HSE06 hybrid DFT run on rosiaite (lead metaantimonate) finished: theoretical direct gap E_g^dir = 3.75 eV, theoretical E_gap with SO coupling = 3.21 eV, theoretical spin-orbit-corrected direct band-gap energy = 3.62 eV; vs observed: band gap 3.54 eV (powder, UV-vis diffuse reflectance)
HSE06 hybrid DFT run on F3O3V2 (P1, no. 1) finished: theoretical direct gap E_g^dir = 2.95 eV
r2SCAN meta-GGA run on C3N6Pu2 (C2/m, no. 12) finished: theoretical direct gap E_g^dir = 0.41 eV, theoretical E_gap with SO coupling = 0.34 eV
HSE06 hybrid DFT run on Rb3(AsF6)Cl2 (C2/m) finished: theoretical direct gap E_g^dir = 4.96 eV, theoretical E_gap with SO coupling = 4.95 eV
r2SCAN+rVV10 run on Br4KRh (C2/c, no. 15) finished: theoretical direct gap E_g^dir = 1.80 eV
HSE06 hybrid DFT run on Bi2K2NaSc (Ibam, no. 72) finished: theoretical direct gap E_g^dir = 1.52 eV, theoretical E_gap with SO coupling = 1.22 eV, theoretical spin-orbit-corrected direct band-gap energy = 1.38 eV
HSE06 hybrid DFT run on AuHSe2 (C2/m, no. 12) finished: theoretical direct gap E_g^dir = 0.93 eV, theoretical E_gap with SO coupling = 0.33 eV, theoretical spin-orbit-corrected direct band-gap energy = 0.96 eV
r2SCAN+U run on MgMoO4Sc (Imma, no. 74) finished: theoretical direct gap E_g^dir = 3.42 eV
HSE06 hybrid DFT run on Ba3F2Mn2O14V4 (C2/m, no. 12) finished: theoretical direct gap E_g^dir = 3.91 eV
HSE06 hybrid DFT run on Be2CeCl8Rb (R-3, no. 148) finished: theoretical direct gap E_g^dir = 4.83 eV
HSE06 hybrid DFT run on C13H10N2O3 (P-1, no. 2) finished: theoretical direct gap E_g^dir = 2.66 eV, theoretical E_gap with SO coupling = 2.66 eV
HSE06 hybrid DFT run on AgZn2F5 (Cmcm) finished: theoretical direct gap E_g^dir = 3.42 eV, theoretical E_gap with SO coupling = 3.37 eV
HSE06 hybrid DFT run on FePdBr6 (C2/m) finished: theoretical direct gap E_g^dir = 1.12 eV
HSE06 hybrid DFT run on chalcostibite copper antimony disulfide finished: theoretical direct gap E_g^dir = 1.68 eV, theoretical E_gap with SO coupling = 1.61 eV, theoretical spin-orbit-corrected direct band-gap energy = 1.64 eV; vs observed: smallest direct gap 1.6 eV (300 K, optical absorption), band gap 1.5 eV (direct, p-type)
HSE06 hybrid DFT run on C20H12ClFO2S (P-1) finished: theoretical direct gap E_g^dir = 3.31 eV, theoretical E_gap with SO coupling = 3.21 eV
r2SCAN+rVV10 run on Au2SiTe3 (Cc, no. 9) finished: theoretical direct gap E_g^dir = 1.06 eV, theoretical E_gap with SO coupling = 0.97 eV